First-principles data

Q: What does PBE+D3(BJ) give for trigonal In4Se3S (space group P3m1)?
A: The mass density is 5.266 g/cm^3, the average nearest-neighbor distance is 2.630 Å, the a-axis lattice constant is 3.994 Å, the cell length c is 16.62 Å and the ⟨d⟩ from the In site to its 4 NNs is 2.671 Å.

Q: What does r2SCAN give for cubic In4SbP3 (space group P-43m) (+4.5% biaxial strain in the (001) plane)?
A: The mass density is 4.827 g/cm^3, the average nearest-neighbor distance is 2.643 Å, the min. In–1NN distance is 2.620 Å, the longest center-to-vertex distance in the In coordination polyhedron is 2.789 Å and the out-of-plane strain normal to (001) is -4.982 %.

Task: estimate the PBE result for Fe3ZnC (space group Pm-3m) (-0.8% biaxial strain in the (001) plane).
Answer: mass density 7.591 g/cm^3, average nearest-neighbor distance 2.037 Å, min. C–1NN distance 1.877 Å, longest center-to-vertex distance in the C coordination polyhedron 1.901 Å and out-of-plane strain normal to (001) 0.464 %

Q: What does PBE give for NaLaZr2O6 (space group I-42m)?
A: The mass density is 5.298 g/cm^3, the average nearest-neighbor distance is 2.195 Å, the a-axis lattice constant is 5.736 Å, the cell length c is 8.388 Å and the ⟨d⟩ from the Zr site to its 6 NNs is 2.102 Å.

Q: What does PBEsol give for SnGe3O8 (space group C2/m)?
A: The mass density is 6.374 g/cm^3, the average nearest-neighbor distance is 1.907 Å, the a-axis lattice constant is 8.975 Å, the cell length b is 5.958 Å, the cell length c is 4.528 Å and the lattice parameter β (conventional cell) is 90.80 degrees.

Measurements on AlNbO4 (C2/m) find a = 12.156, b = 3.735, c = 6.489 Å (X-ray powder diffraction, on the paper's own axes).
Q: What does PBEsol give for monoclinic aluminum niobate (space group C2/m)?
A: The mass density is 4.333 g/cm^3, the average nearest-neighbor distance is 1.861 Å, the a-axis lattice constant is 12.15 Å, the cell length b is 3.764 Å, the cell length c is 6.472 Å and the lattice parameter β (conventional cell) is 107.8 degrees.

As measured, HAlO2 (Pmn21) has a density of 3.533 g/cm³ (δ) and a = 2.832, b = 4.224, c = 4.713 Å (diffraction, on the paper's own axes).
Task: estimate the r2SCAN result for HAlO2 (space group Pmn21).
Answer: mass density 3.551 g/cm^3, average nearest-neighbor distance 1.356 Å, a-axis lattice constant 2.830 Å, cell length b 4.213 Å, cell length c 4.705 Å and ⟨d⟩ from the Al site to its 6 NNs 1.921 Å

Q: What does PBEsol give for rhombohedral CaAl2HfO6 (space group R32)?
A: The mass density is 6.222 g/cm^3, the average nearest-neighbor distance is 1.935 Å, the a-axis lattice constant is 5.218 Å, the cell length c is 12.51 Å and the ⟨d⟩ from the Ca site to its 12 NNs is 2.622 Å.

Q: What does PBE give for tetragonal Fe2CoGa (space group P4/mmm)?
A: The mass density is 8.296 g/cm^3, the average nearest-neighbor distance is 2.534 Å, the a-axis lattice constant is 3.583 Å, the cell length c is 3.747 Å and the ⟨d⟩ from the Ga site to its 12 NNs is 2.573 Å.

Task: estimate the LDA result for orthorhombic MnFeCo3Pd3 (space group Pmmm).
Answer: mass density 10.57 g/cm^3, average nearest-neighbor distance 2.510 Å, a-axis lattice constant 3.612 Å, cell length b 3.642 Å, cell length c 7.247 Å and ⟨d⟩ from the Pd site to its 12 NNs 2.578 Å

Task: estimate the r2SCAN result for monoclinic GaSc3AlN5 (space group Cm).
Answer: mass density 4.772 g/cm^3, average nearest-neighbor distance 2.121 Å, a-axis lattice constant 10.18 Å, cell length b 3.085 Å, cell length c 7.590 Å and lattice parameter β (conventional cell) 118.2 degrees

Q: What does PBEsol give for tetragonal Sr2ZrSnO6 (space group I4/m)?
A: The mass density is 5.934 g/cm^3, the average nearest-neighbor distance is 2.167 Å, the a-axis lattice constant is 5.713 Å, the cell length c is 8.251 Å and the ⟨d⟩ from the Sn site to its 6 NNs is 2.059 Å.

Task: estimate the PBE result for rhombohedral Sc4GaN5 (space group R-3m).
Answer: mass density 4.747 g/cm^3, average nearest-neighbor distance 2.230 Å, a-axis lattice constant 3.175 Å, cell length c 38.41 Å and ⟨d⟩ from the Ga site to its 6 NNs 2.189 Å

Measurements on CsCl (Pm-3m) find a density of 3.97 g/cm³ (cubic) and a = 4.11 Å (CsCl type, form stable below 445 C).
Task: estimate the PBEsol result for B2 cesium chloride.
Answer: mass density 4.177 g/cm^3, average nearest-neighbor distance 3.516 Å, a-axis lattice constant 4.060 Å and minimum distance from Cs to any other atom 3.516 Å

Task: estimate the PBEsol result for monoclinic Cu2In2S3Se (space group C2).
Answer: mass density 5.114 g/cm^3, average nearest-neighbor distance 2.350 Å, a-axis lattice constant 12.49 Å, cell length b 5.556 Å, cell length c 5.552 Å and lattice parameter β (conventional cell) 116.3 degrees

When Fe (bcc, Im-3m) is measured, the density is 7.874 g/cm³ (293 K).
Q: What does PBE give for hcp Fe (space group P63/mmc) (remark: doubtful)?
A: The mass density is 9.123 g/cm^3, the average nearest-neighbor distance is 2.406 Å, the a-axis lattice constant is 2.457 Å, the cell length c is 3.887 Å and the ⟨d⟩ from the Fe site to its 12 NNs is 2.432 Å.

Task: estimate the PBEsol result for cubic SnN (space group Fm-3m).
Answer: mass density 7.788 g/cm^3, average nearest-neighbor distance 2.419 Å, a-axis lattice constant 4.837 Å and ⟨d⟩ from the Sn site to its 6 NNs 2.419 Å

Q: What does PBE+D3(BJ) give for hexagonal AlBNSb (space group P-6m2)?
A: The mass density is 4.078 g/cm^3, the average nearest-neighbor distance is 2.007 Å, the a-axis lattice constant is 3.477 Å, the cell length c is 6.750 Å and the ⟨d⟩ from the Sb site to its 3 NNs is 2.007 Å.

Task: estimate the PBEsol result for tetragonal ZnLaScO4 (space group I4mm).
Answer: mass density 5.953 g/cm^3, average nearest-neighbor distance 1.973 Å, a-axis lattice constant 3.844 Å, cell length c 11.83 Å and ⟨d⟩ from the Zn site to its 5 NNs 1.938 Å

In experiments on KYO2 (R-3m), a = 3.47, c = 18.6 Å (α-NaFeO2 type).
Q: What does PBEsol give for rhombohedral KYO2 (space group R-3m)?
A: The mass density is 4.219 g/cm^3, the average nearest-neighbor distance is 2.411 Å, the a-axis lattice constant is 3.437 Å, the cell length c is 18.46 Å and the ⟨d⟩ from the Y site to its 6 NNs is 2.292 Å.

Experimentally, ZnSe (F-43m) has a density of 5.3 g/cm³ (cubic) and a = 5.667 Å (zinc blende, 300 K).
Q: What does PBEsol give for sphalerite zinc selenide?
A: The mass density is 5.358 g/cm^3, the average nearest-neighbor distance is 2.440 Å, the a-axis lattice constant is 5.635 Å and the ⟨d⟩ from the Zn site to its 4 NNs is 2.440 Å.

Q: What does r2SCAN give for orthorhombic Sr2BiNbO6 (space group Amm2)?
A: The mass density is 4.129 g/cm^3, the average nearest-neighbor distance is 2.027 Å, the a-axis lattice constant is 7.739 Å, the cell length b is 6.125 Å, the cell length c is 9.725 Å and the ⟨d⟩ from the Sr site to its 11 NNs is 3.232 Å.

Q: What does PBE+D3(BJ) give for trigonal KGaSSe (space group P3m1)?
A: The mass density is 3.183 g/cm^3, the average nearest-neighbor distance is 2.720 Å, the a-axis lattice constant is 3.723 Å, the cell length c is 19.11 Å and the ⟨d⟩ from the K site to its 4 NNs is 3.197 Å.

Experimentally, SiO2 (amorphous, fused quartz glass) has a density of 2.2 g/cm³ (293 K).
Task: estimate the PBEsol result for orthorhombic SiO2 (silica) (space group Ima2).
Answer: mass density 1.837 g/cm^3, average nearest-neighbor distance 1.626 Å, min. Si–1NN distance 1.619 Å and longest center-to-vertex distance in the Si coordination polyhedron 1.634 Å

Q: What does PBE give for orthorhombic HfZrTi2S8 (space group Amm2)?
A: The mass density is 4.403 g/cm^3, the average nearest-neighbor distance is 2.479 Å, the a-axis lattice constant is 4.361 Å, the cell length b is 8.532 Å, the cell length c is 12.61 Å and the ⟨d⟩ from the S site to its 2 NNs is 2.485 Å.

Task: estimate the PBE result for rhombohedral Cu2TaNbO6 (space group R3).
Answer: mass density 7.300 g/cm^3, average nearest-neighbor distance 2.005 Å, a-axis lattice constant 5.222 Å, cell length c 14.36 Å and ⟨d⟩ from the Cu site to its 6 NNs 2.448 Å

In experiments on CdSiO3 (P21/c), the density is 4.928 g/cm³.
Q: What does PBEsol give for rhombohedral CdSiO3 (cadmium metasilicate) (space group R32)?
A: The mass density is 6.117 g/cm^3, the average nearest-neighbor distance is 1.895 Å, the a-axis lattice constant is 5.239 Å, the cell length c is 12.91 Å and the ⟨d⟩ from the Cd site to its 3 NNs is 2.123 Å.

Experiment gives AlPO4 (phase not stated) a density of 2618 kg/m³, or 2.618 g/cm³ (single crystal).
Task: estimate the PBE result for monoclinic AlPO4 (aluminum phosphate) (space group P21).
Answer: mass density 2.080 g/cm^3, average nearest-neighbor distance 1.568 Å, a-axis lattice constant 5.101 Å, cell length b 8.482 Å, cell length c 5.171 Å and lattice parameter β (conventional cell) 119.5 degrees

Task: estimate the r2SCAN result for cubic cesium tin bromide (-0.5% biaxial strain in the (110) plane).
Answer: mass density 4.115 g/cm^3, average nearest-neighbor distance 3.153 Å, min. Cs–1NN distance 4.110 Å, longest center-to-vertex distance in the Cs coordination polyhedron 4.150 Å and out-of-plane strain normal to (110) 0.458 %

In the lab, Ga (alpha (A11), Cmce) shows a density of 5.91 g/cm³.
Task: estimate the PBEsol result for gallium-II (space group I-43d).
Answer: mass density 6.472 g/cm^3, average nearest-neighbor distance 2.801 Å, a-axis lattice constant 5.988 Å and minimum distance from Ga to any other atom 2.801 Å

Task: estimate the PBEsol result for tetragonal WCo3PtNi3 (space group P-4m2).
Answer: mass density 13.17 g/cm^3, average nearest-neighbor distance 2.510 Å, a-axis lattice constant 3.579 Å, cell length c 7.203 Å and ⟨d⟩ from the W site to its 12 NNs 2.513 Å

Measurements on InS (orthorhombic, Pnnm) find a density of 5.2 g/cm³ (298 K).
Task: estimate the PBEsol result for tetragonal InS (indium monosulfide) (space group I4/mcm).
Answer: mass density 5.048 g/cm^3, average nearest-neighbor distance 2.686 Å, a-axis lattice constant 7.685 Å, cell length c 6.544 Å and ⟨d⟩ from the S site to its 2 NNs 2.491 Å